Calculated properties

When Mg3BN3 [P4/mmm] (at 16 GPa) is calculated with r2SCAN, the computed energy gap is 0.6 eV. We ran LDA on ScTiSnN [P-6m2] and found that its computed energy gap is 0.0 eV. When MgZn2S2Se [Imm2] is calculated with HSE06, the computed energy gap is 3.2 eV. When Ta2Nb2Pt [Cm] (+2.4% uniaxial strain along [010]) is calculated with r2SCAN+SOC, the computed energy gap is 0.0 eV. We ran SOGGA on L11 PtPd [R-3m] and found that its computed energy gap is 0.0 eV. We ran HSE06 on MgScZr2N [P4/mmm] and found that its computed energy gap is 0.0 eV. When CaSr5As4 [P-3m1] is calculated with LDA, the computed energy gap is 0.4 eV. When Ga2AlBP4 [Amm2] (-1.5% uniaxial strain along [010]) is calculated with LDA, the computed energy gap is 0.7 eV. We ran PBEsol on CaZnOS [P3m1] and found that its computed energy gap is 2.7 eV. As measured, CaZnOS (P63mc) has an optical gap of 4.5 eV (the peak of the host exciton's band, not its onset, at 10 K, by luminescence excitation spectroscopy, on a powder). When GeSiCSn [R3m] is calculated with r2SCAN+SOC, the computed energy gap is 0.0 eV. When CdSnS2 [C2/m] (at the lattice parameters of PbSnS2) is calculated with HSEsol, the computed energy gap is 0.6 eV. We ran rVV10 on HfZr2S3Se3 [P3m1] (on the lattice of TiZr2S3Se3) and found that its computed energy gap is 0.4 eV. When SrMnSn [P4/nmm] is calculated with TASK (remark: not the ground state), the computed energy gap is 0.0 eV. When SrY2O4 [Pnma] is calculated with r2SCAN, the computed energy gap is 4.3 eV. In the lab, it shows a band gap of 6.1 eV (vacuum-ultraviolet reflectance). We ran r2SCANh on YSc2AlN4 [Cmmm] (+3.6% biaxial strain in (010), no Poisson relaxation) and found that its computed energy gap is 1.4 eV. When Al2BPAs2 [P3m1] is calculated with revM11, the computed energy gap is 5.5 eV.